C6H14ClNO6 (P21): theory against experiment

Volume: calculated: r2SCAN+rVV10 8.67 Å³/atom | measured: 9.44 Å³/atom (295 K, diffraction)